First-principles data

- C15 Co<sub>2</sub>Ta: r²SCAN V/N 13 Å^3/atom; vs expt.: volume = 12.59 Å³/atom (diffraction)
- In<sub>3</sub>MnSr in Pm-3m: r²SCAN V/N 27 Å^3/atom
- Mg<sub>3</sub>S<sub>2</sub>Se in P6<sub>3</sub>mc, pressure: 2 GPa: LDA V/N 23 Å^3/atom
- ZnS in P3m1: PET-OMAD-S (machine-learned potential) V/N 19 Å^3/atom; vs expt.: ZnS (8-layer polytype, P63mc): volume = 19.71 Å³/atom (diffraction)
- Zn5SeTe4 in Cm, +2% uniaxial strain along [001]: LDA V/N 27 Å^3/atom
- Sn<sub>2</sub>NiCoIn<sub>2</sub> in R3m, ε<sub>biax</sub> = +0.8% in the (11-20) plane: r²SCAN V/N 20 Å^3/atom
- Ni<sub>3</sub>P<sub>2</sub> in P-4m2, +3% [100] uniaxial strain: r²SCAN V/N 12 Å^3/atom
- SnAuSb in P2<sub>1</sub>3: PBEsol V/N 24 Å^3/atom
- C<sub>10</sub>H<sub>18</sub>Br<sub>2</sub>N<sub>4</sub>S<sub>2</sub>Sn in P-1, +2.4% [010] uniaxial strain: PET-MAD-S 1.6+D3(BJ) (machine-learned potential) (remark: doubtful: the cells may differ in a second way, such as a distortion that only some of them made, so their differences needn't come from the stated change) V/N 11 Å^3/atom; vs expt.: unstrained C10H18Br2N4S2Sn (P-1): volume = 11.75 Å³/atom (293 K, diffraction)
- MnRu5Si4 in P4/mmm: r²SCAN (remark: not the ground state) V/N 13 Å^3/atom
- Zr<sub>3</sub>Hf<sub>2</sub>N<sub>4</sub> in P-3m1, ε<sub>biax</sub> = +1.5% in the (0001) plane: SevenNet-l3i5 (machine-learned potential) V/N 14 Å^3/atom
- YIn3C3 in P63/mmc: HSE06 V/N 16 Å^3/atom
- BiAuS in P1: PBEsol V/N 26 Å^3/atom
- Co<sub>10</sub>VTa<sub>5</sub> in Immm, ε<sub>biax</sub> = -1.5% in the (001) plane: r²SCAN (remark: doubtful: it relaxed to a cell whose proportions differ from the given one's by over 8%) V/N 13 Å^3/atom
- ordered Hf<sub>0.5</sub>Ti<sub>0.5</sub>NbSi<sub>2</sub> in Pmmm: PBEsol V/N 16 Å^3/atom
- Gd2CuPtAl8Ge4 in C2/m: SevenNet-l3i5 (machine-learned potential) V/N 20 Å^3/atom
- Sc<sub>4</sub>C<sub>3</sub>P in R-3m: TM V/N 14 Å^3/atom
- SnGe<sub>2</sub>SSe<sub>5</sub> in Cm, ε<sub>biax</sub> = +1.6% in the (001) plane: r2SCAN+D3(BJ) V/N 24 Å^3/atom
- Al<sub>5</sub>Pt<sub>2</sub>Ti in I4/mmm, +1.2% [100] uniaxial strain: EAM (force field) V/N 16 Å^3/atom
- Al<sub>2</sub>Ni<sub>5</sub>Mg in I4/mmm: PBEsol V/N 12 Å^3/atom
- ordered Hf<sub>0.5</sub>Ti<sub>0.5</sub>AuCuIn in I-4: r²SCAN V/N 18 Å^3/atom
- V<sub>2</sub>OF<sub>5</sub> in C2: r²SCAN V/N 12 Å^3/atom
- C<sub>3</sub>H<sub>9</sub>ISn in P2<sub>1</sub>/m, pressure: 4.5 GPa: HSE06+D3(BJ) (remark: doubtful: the cell isn't fully relaxed) V/N 10 Å^3/atom
- CdS in P63mc, started as P63mc: mBEEF V/N 26 Å^3/atom; vs expt.: CdS (F-43m): volume = 24.81 Å³/atom (diffraction)